Compound, Space group, Theory, Computed bandgap energy [eV], experiment
LiSrP, "P-6m2, hexagonal", HSE06, 1.44, -
RuSi, Pnma, v2-sregTM, 0.00, RuSi (P213): band gap 0.26 eV (electrical transport)